DFT results

compound & symmetry & system & method & cell volume per atom [A^3/atom] & experimental value \\
\hline
Ti2HfMoC4 & C2/m & - & PET-OMAD-S (machine-learned potential) & 10.5 & - \\
ordered GeSe0.5Te0.5 & P4/mmm & at 1.5 GPa & DFT (LDA) & 22.8 & - \\
NbO2 (niobium dioxide) & I4_1/a & - & DFT (r2SCAN) & 11.7 & - \\
AuGaCl4 & C2/m & - & PBEsol+D3 & 21.5 & - \\
TlSe-type KInS2 & - & - & WC & 24.9 & KInS2 (C2/c): volume = 27.91 Å³/atom (diffraction) \\
ordered W0.8Mo0.2N & P-6m2 & - & revPBE & 10.4 & - \\
Cd2Hg2S3Se & R3m & - & Stillinger-Weber (force field) & 25.7 & - \\
PdNiGe2 & Pmn2_1 & +1.5% uniaxial strain along [001] & MACE-MPA-0 (machine-learned potential) & 15.2 & - \\